According to PET-OMat-S (machine-learned potential), beta′-MgAg (remark: without LO-TO splitting) has a highest-frequency Γ mode without LO–TO splitting of 194 cm⁻¹.

According to optB88-vdW, pyrite-type palladium disulfide (space group Pa3̄, no. 205) has a volume of 17.7 Å3/atom. As measured, PdS2 (Pbca) has a volume of 18.99 Å³/atom (diffraction).

At the GGA-PBEsol level, monoclinic Zn₂GeSiN₄ (space group Pc, no. 7) (remark: doubtful) shows a heat of formation of -0.63 eV/atom.

At the SCAN level, monoclinic IrNi₃Si₄ (space group Cc, no. 9) (+1.6% uniaxial strain along [001]) shows a calculated band gap of 0.00 eV.

At the GGA-PBE level, trigonal InNb₂AsS₄ (space group P3̄m1, no. 164) shows a volume of 20.3 Å3/atom.

According to GGA-PBE, monoclinic HfTa₂C₃ (space group C2/m, no. 12) (-3% uniaxial strain along [010]) has a D(E) averaged from about 0.4 eV below to about 0.4 eV above EF of 0.272 states/eV per atom, a strain energy of 16.81 meV per atom and a uniaxial normal stress (compression negative) of -15.69 GPa.

At the SevenNet-0 (machine-learned potential) level, TiZr2SiO8 (space group I-4) (remark: without LO-TO splitting) shows a highest-frequency Γ mode without LO–TO splitting of 807 cm⁻¹.

According to rSCAN, TiTaMo6 (space group P4/mmm) (at 3 GPa) has a volume of 15.7 Å3/atom.

According to GGA-PBEsol, ZrSiC2 (space group R3m) (remark: without LO-TO splitting) has a highest-frequency Γ mode without LO–TO splitting of 763 cm⁻¹.

According to SevenNet-0 (machine-learned potential), orthorhombic ordered Zr₀.₇₅Ti₀.₂₅Se₂ (space group Amm2, no. 38) has a Voigt–Reuss–Hill shear modulus of 8.74 GPa, an E_VRH of 22.45 GPa, a Poisson's ratio νH in the Hill approximation of 0.284, a longitudinal sound speed in the polycrystalline material of 2.588 km/s, a polycrystalline transverse sound velocity of 1.421 km/s and a θD from the mean sound velocity of 151.0 K.

According to GFN1-xTB (tight binding), orthorhombic Ga₂AlP₃ (space group Cmc2₁, no. 36) (+2.4% biaxial strain in the (100) plane) has a strain energy of 10.99 meV per atom and a mean biaxial stress (tension positive) of 3.239 GPa.

At the HSEsol level, a 2D slab of WSSe shows a calculated lowest direct bandgap of 2.378 eV.

According to r²SCAN, rhombohedral ordered CdSe₀.₅Te₀.₅ (space group R3̄m, no. 166) (+4.5% shear strain between [1-100] and [0001]) has a D(E) averaged from about 0.2 eV below to about 0.2 eV above EF of 0.225 states/eV per atom, an average vF of 4.131 10⁵ m/s, a strain energy of 5.019 meV per atom and a σ_shear of 1.413 GPa.

At the PET-OMat-S (machine-learned potential) level, monoclinic PtNi₃GeSi₃ (space group Pm, no. 6) (at 9 GPa) shows a volume of 12.7 Å3/atom.

According to GGA-PBE, orthorhombic Ag₂TaNbS₆ (space group Pmc2₁, no. 26) has a mass per unit volume of 4.875 g/cc, a nearest-neighbor distance averaged over all atoms of 2.390 angstrom, an a of 3.541 angstrom, a cell parameter along the b axis of 12.57 angstrom, a lattice parameter c of 10.44 angstrom and an Ag-site bond length averaged over the 4 nearest neighbours of 2.536 angstrom.

According to MACE-MPA-0+D3(BJ) (machine-learned potential), cubic disodium sulfide has a volume of 22.5 Å3/atom. In the lab, Na2S (Fm-3m) shows a volume of 23.39 Å³/atom (diffraction).

According to rev-vdW-DF2, monoclinic ordered GeS₀.₂₅Se₀.₇₅ (space group Pm, no. 6) (-3% biaxial strain in the (001) plane) (remark: doubtful: the gap is so narrow that the bands may be crossed or inverted) has a calculated band gap of 0.11 eV. In the lab, GeS0.25Se0.75 (alloy, Pnma) shows a band gap of 1.27 eV (nanostructure, diffuse reflectance).

At the revPBE level, tetragonal HfTiNbN₃ (space group I4mm, no. 107) shows a D(E) averaged from about 0.2 eV below to about 0.2 eV above EF of 0.367 states/eV per atom.

At the WC level, cubic strontium tin oxide (space group Pm3̄m, no. 221) (on the lattice of SrTiO3) shows a bulk modulus B0 of 275 GPa.

At the GGA-PBE level, rhombohedral GaAlO₃ (space group R32, no. 155) (-2.4% biaxial strain in the (10-10) plane) shows a volume of 9.1 Å3/atom.

At the r²SCAN level, tetragonal BaCaSn₂O₆ (space group P4/mmm, no. 123) shows a volume of 13.6 Å3/atom.

According to GGA-PBEsol, monoclinic YScTa₂O₈ (space group P2, no. 3) (+1.5% biaxial strain in the (001) plane) has a volume of 12.3 Å3/atom.

According to PBEsol0, Hg2SSe (space group P-4m2) has a calculated band gap of 0.00 eV.

According to GGA-PBEsol, rhombohedral YZnGaO₄ (space group R3m, no. 160) (-0.8% biaxial strain in the (10-10) plane) has a lattice parameter c of 24.83 angstrom, a mass per unit volume of 5.625 g/cc, a nearest-neighbor distance averaged over all atoms of 1.974 angstrom, a shortest Zn–neighbor distance in the first coordination shell of 1.951 angstrom, a maximum first-shell Zn–neighbour separation r_max of 2.036 angstrom and a strain component in the direction normal to (101̄0) of 0.902 %.

At the LDA level, L12 Ni₃Fe (space group Pm3̄m, no. 221) shows a magnetization M of 1.15 μB/atom. As measured, it has a saturation moment per atom of 1.2 μB (Cu3Au type, 0 K, ordered state).

According to WC, Sc3InAl2N6 (space group C2) has a calculated lowest direct bandgap of 1.682 eV.

According to HSE06+D3(BJ), rhombohedral BeZnS₂ (space group R3m, no. 160) (+3% biaxial strain in the (0001) plane) has a calculated band gap of 4.09 eV.

At the GGA-PBEsol level, monoclinic RuCo (space group Pm, no. 6) (-0.75% biaxial strain in the (001) plane) shows an a of 4.406 angstrom, a cell parameter along the b axis of 2.562 angstrom, a lattice parameter c of 8.474 angstrom, a mass per unit volume of 11.29 g/cc, a nearest-neighbor distance averaged over all atoms of 2.509 angstrom and a shortest Ru–neighbor distance in the first coordination shell of 2.511 angstrom.

According to PET-OMat-S (machine-learned potential), cubic K₂CrAgBr₆ (space group Fm3̄m, no. 225) has a heat of formation of -1.19 eV/atom.

According to GGA-PBE, tetragonal LaScNb₂O₈ (space group I4̄, no. 82) (+3% uniaxial strain along [001], other dimensions held) (remark: doubtful) has a direction-averaged hole mass mh (harmonic mean) of 1.755 mₑ.

At the optB86b-vdW level, cubic CuGaAl (space group F4̄3m, no. 216) shows a D(E) averaged from about 0.2 eV below to about 0.2 eV above EF of 0.292 states/eV per atom and an average vF of 11.56 10⁵ m/s.

According to SevenNet-l3i5 (machine-learned potential), trigonal PbSi₇C₈ (space group P3m1, no. 156) (remark: without LO-TO splitting) has a highest-frequency Γ mode without LO–TO splitting of 894 cm⁻¹.